According to r2SCAN, Gd1 Rh2 (Fd-3m) has a site magnetic moment (max.) of 7.13 μ_B, a magnetic polarization J of 1.54 T, a magnitude of the spin polarization at the Fermi level of 5 % and a min(E_non-FM) − EFM of 17 meV per magnetic atom. In the lab, Gd1 Rh2 (Fd-3m) shows a net moment of 2.33 μB/atom (roughly, by magnetic measurements).
At the r2SCAN+rVV10 level, Ge1 Sc4 Se3 (Pm-3m) shows a mass density of 5.02 g/cm^3, a decomposition energy (negative if stable) of 10 meV per atom, a cohesive energy of 5.31 eV/atom and a density of states at the Fermi energy of 0.37 per eV per atom.
According to r2SCAN+rVV10, Cu2 Hf1 Se3 (C2/m) has a shear modulus of 28 GPa and a modulus of elasticity of 73 GPa.
According to r2SCAN, the Co2 Fe1 Ga1(110) surface (Fm-3m) has a γ_surf of 2.23 J m-2.
At the r2SCAN level, strontium gallate (Pnma) shows a cell volume per atom of 11.0 Å³ per atom. Measurements on SrGa2O4 (P21/c) find a volume of 14.42 Å³/atom (diffraction).
According to r2SCAN+rVV10, C2 O6 Sr1 Zn1 (R-3) has an enthalpy of formation of -2.04 eV/atom.
At the r2SCAN level, SmPd2Ga2 (I4/mmm) shows an enthalpy of formation of -0.83 eV/atom.
At the r2SCAN+rVV10 level, ZnSnBiAs (R3m) shows a theoretical band gap of 0.00 eV.
According to the study of adsorption in BEEF-vdW (on RPBE's structures), the (01-18) surface of Ti4CN3 (R-3m) has a BEEF-vdW ensemble uncertainty in the O adsorption energy of 0.40 eV.
According to r2SCAN, the (111) surface of HfMnCo4 (F-43m) has a F adsorption energy (r2SCAN) of -1.734 eV.
At the r2SCAN level, Cu2 Gd1 Li1 Sb2 (P-3m1) (remark: the magnetic order is undecided) shows a net spin moment of 1.17 μB/atom.
At the r2SCAN level, Cu1 Ho2 O12 Si4 (P-1) shows a cell volume per atom of 12.1 Å³ per atom.
According to r2SCAN+rVV10, Pd2Te3 (R-3m) has a cell volume per atom of 23.6 Å³ per atom.
At the HSE06 level, Cu1 Hg2 In1 S4 (I-4) shows a theoretical minimum direct band gap of 0.67 eV and a theoretical band gap in the presence of spin-orbit coupling of 0.65 eV.
According to r2SCAN, F6 In1 Sc1 (R-3) has a mass density of 3.72 g/cm^3, a decomposition energy (negative if stable) of 1 meV per atom and a cohesive energy of 4.99 eV/atom.
At the r2SCAN level, Fe3 Ir2 (C2/m) shows a minimum site-exchange energy of two unlike atoms of 0.36 eV.
At the r2SCAN level, In2 Pb2 Sc5 (Cmce) shows a mass density of 6.53 g/cm^3, a decomposition energy (negative if stable) of 48 meV per atom, a cohesive energy of 3.92 eV/atom and a density of states at the Fermi energy of 0.49 per eV per atom.
According to r2SCAN, Fe1 Mn5 (P-3m1) has a net spin moment of 0.37 μB/atom.
At the r2SCAN+rVV10 level, the Sb3 Te2(01-12) surface (R-3m) (remark: perhaps lowered by a distortion) shows a γ_surf of 0.41 J m-2.
According to HSEsol, Cu1 Nb1 O3 (R3c) has a cell volume per atom of 10.8 Å³ per atom. Experimentally, Cu1 Nb1 O3 (C2/m) has a volume of 13.54 Å³/atom (diffraction).
According to a search for surface states (r2SCAN), AcAlO3 (Pm-3m) (face: (1 0 0)) has a theoretical energy range of the band gap covered by surface states of 1.98 eV, a theoretical extent of occupied surface states into the band gap of 0.26 eV and a theoretical in-gap extent of unoccupied surface states below the bulk CBM of 1.72 eV.
At the r2SCAN level, strontium manganite (Pm-3m) shows a cell volume per atom of 10.9 Å³ per atom. As measured, SrMnO3 (P63/mmc) has a volume of 11.64 Å³/atom (diffraction).
At the r2SCAN level, Cr2V3O12 (Pbcn) shows a mass density of 3.07 g/cm^3, a decomposition energy (negative if stable) of 99 meV per atom, a cohesive energy of 5.46 eV/atom and a density of states at the Fermi energy of 0.21 per eV per atom.
At the r2SCAN level, the (10-10) surface of Sc2Ni12P7 (P-6) (no spin) shows a γ_surf of 1.44 J m-2.